## tetragonal ordered Mg0.5Zn0.5O (P-4m2, tetragonal), +2% biaxial strain parallel to (001)
r²SCAN results
strain normal to the (001) plane: -3.272 %

## Pt5Rh (P-62m)
PET-OMat-S (machine-learned potential) results
elastic constant C44: 19.81 GPa
Poisson's ratio (Hill average): 0.418
longitudinal speed of sound in a polycrystal: 3.832 km/s
transverse speed of sound in a polycrystal: 1.440 km/s
elastic Debye temperature: 195.4 K

## tetragonal AlIr2Mo (P4/mmm, tetragonal), with the lattice vectors of MoNi2Al
SCAN+rVV10 results
density of states within about 0.2 eV of the Fermi level: 0.247 states/eV per atom
mean Fermi velocity: 8.119 10⁵ m/s

## Cs2Mg2Au2SeS3 (Cm)
r²SCAN results
mean electronic relative permittivity: 4.418
long-wavelength refractive index (mean over directions): 2.102

## monoclinic TaNO (C2/m, monoclinic)
HSE06 results
theoretical smallest direct gap: 3.672 eV
experimental value: smallest direct gap = 2.59 eV (powder, optical)

## cubic NbV (Fd-3m, cubic)
LDA results
volume: 15 Å³ per atom

## orthorhombic ZnSrBaAs2 (Cmc2_1, orthorhombic)
PET-OMat-S (machine-learned potential) results
volume: 30 Å³ per atom

## Cd2Mg2SeTe3 (R3m)
r²SCAN results
static dielectric constant: 9

## Hf2Lu2O7 pyrochlore
optB88-vdW results
theoretical smallest direct gap: 2.767 eV

## RuPt (P4/mmm)
PBEsol results
lowest optical phonon at the zone centre (negative if imaginary): 163.8 cm⁻¹

## cubic AgRh (Pm-3m, cubic)
rVV10 results
formation energy: 0.4 eV per atom

## HfSnS4 (I-4)
PET-MAD-S 1.6+D3(BJ) (machine-learned potential) results
bulk modulus: 16 GPa